Computed values

MACE-MPA-0 (machine-learned potential) predicts that hexagonal silver oxide has an average volume per atom of 14.5 Å^3/atom. As measured, Ag2O (Pn-3m) has a volume of 17.50 Å³/atom (diffraction).
PET-OMat-S (machine-learned potential) gives a L10 CoNi(110) slab (film thickness 6.9 Å) an E_surf of 2.50 J m-2.
PBE gives a sheet of IrRh₃As₄I₄ a work function of 4.58 eV.
PBE gives an ordered HgS₀.₅Te₀.₅(11-20) slab (No. 160) (film thickness 8.7 Å) a calculated direct band gap of 0.865 eV.